Computed values

| compound | space group | theory | remark | result | measured |
|---|---|---|---|---|---|
| bixbyite In2O3 | Ia-3 | DFT-LDA | - | lattice constant a 10.061 Å | a = 10.11 Å (cubic) |
| SrFe2As2 | I4/mmm | r2SCAN+rVV10 | - | lattice constant a 3.954 Å; lattice constant c 12.564 Å | a = 3.92, c = 12.4 Å (tetragonal, 300 K) |
| β-K3AlF6 | I4/m | r2SCAN meta-GGA | - | lattice constant a 13.286 Å; lattice constant c 8.584 Å | - |
| InCl₃ (indium(III) chloride) | C2/m, No. 12 | optB88-vdW | - | lattice constant a 6.464 Å; lattice constant b 11.180 Å; lattice constant c 6.286 Å; cell angle β 109.68 degrees | a = 6.415, b = 11.09, c = 6.292 Å (229.99 K, X-ray diffraction, on the paper's own axes) |
| perovskite barium zirconium sulfide | - | DFT (PBEsol) | - | lattice constant a 7.074 Å; lattice constant c 6.927 Å | a = 7.06, b = 9.981, c = 7.025 Å (on the paper's own axes) |
| Ru₂Si₃ (ruthenium sesquisilicide) | Pbcn, No. 60 | r2SCANh | - | lattice constant a 11.042 Å; lattice constant b 8.913 Å; lattice constant c 5.517 Å | a = 10.991, b = 8.905, c = 5.495 Å (diffraction, on the paper's own axes) |
| alpha-Na2B4O7 | P-1 | r2SCAN meta-GGA | - | lattice constant a 6.528 Å; lattice constant b 8.624 Å; lattice constant c 10.471 Å; cell angle α 93.10 degrees; cell angle β 94.86 degrees; cell angle γ 90.54 degrees | - |
| Lu₅Si₃ | P6₃/mcm, No. 193 | BLYP | - | lattice constant a 8.288 Å; lattice constant c 6.278 Å | a = 8.241 Å (Mn5Si3 type) |
| Sr₂SnS₃F₂ | Pnma, No. 62 | HSE06 hybrid DFT | - | lattice constant a 5.961 Å; lattice constant b 18.965 Å; lattice constant c 6.006 Å | a = 5.936, b = 18.842, c = 5.949 Å (diffraction, on the paper's own axes) |
| monoclinic double perovskite strontium yttrium niobate | - | DFT-LDA | - | lattice constant a 5.712 Å; lattice constant b 5.813 Å; lattice constant c 9.906 Å; cell angle β 124.98 degrees | - |
| L21 Ni₂TaAl | - | DFT (PBE) | - | lattice constant a 5.986 Å | a = 5.96 Å |
| Cd₄P₂I₃ | Pbca, No. 61 | DFT (PBE) | - | lattice constant a 12.787 Å; lattice constant b 13.229 Å; lattice constant c 12.897 Å | a = 12.654, b = 12.89, c = 12.725 Å (diffraction, on the paper's own axes) |
| La3Si2 | P4/mbm | optB86b-vdW | - | lattice constant a 7.879 Å; lattice constant c 4.403 Å | a = 7.87, c = 4.5 Å |
| CuSO4 | Pnma | vdW-DF2 | - | lattice constant a 8.613 Å; lattice constant b 6.858 Å; lattice constant c 5.021 Å | a = 8.409, b = 6.709, c = 4.833 Å (diffraction, on the paper's own axes) |
| A15 Nb₃Ir | - | SCAN | - | lattice constant a 5.131 Å | a = 5.131 Å (diffraction) |
| ZB indium arsenide | - | optB86b-vdW | - | lattice constant a 6.130 Å | a = 6.04 Å (zincblende, 293 K) |
| β-selenium tetrachloride | - | revPBE | it relaxed far from the starting structure | lattice constant a 20.425 Å; lattice constant b 11.198 Å; lattice constant c 20.422 Å; cell angle β 119.90 degrees | - |
| columbite-type calcium metaniobate | - | AM05 | - | lattice constant a 14.977 Å; lattice constant b 5.825 Å; lattice constant c 5.197 Å | a = 14.94, b = 5.73, c = 5.22 Å (single crystal, single-crystal X-ray photographs, on the paper's own axes) |
| spinel zinc thiochromite | Fd3̄m, No. 227 | HSE06+D3 | D3 may have made this false | lattice constant a 9.965 Å | a = 9.94 Å (H1_1 (spinel type), diffraction) |
| KAg₁₁V₄O₁₆ | Pbca, No. 61 | r2SCAN+D4 | - | lattice constant a 10.416 Å; lattice constant b 16.380 Å; lattice constant c 10.544 Å | - |
| altaite (lead telluride) | - | r2SCAN meta-GGA | - | lattice constant a 6.536 Å | a = 6.454 Å (fcc, 298 K) |
| B1 sodium chloride | - | SCAN | - | lattice constant a 5.564 Å | a = 5.64 Å (298 K) |
| pyrite-type rhodium diselenide | - | DFT (PBEsol) | - | lattice constant a 5.992 Å | a = 6.002 Å (pyrite, 66.7 at.% Se, X-ray powder diffraction) |
| cementite (iron carbide) | Pnma, No. 62 | r2SCAN+D4 | - | lattice constant a 5.159 Å; lattice constant b 6.526 Å; lattice constant c 4.531 Å | a = 5.085, b = 6.736, c = 4.514 Å (20 K, diffraction, on the paper's own axes) |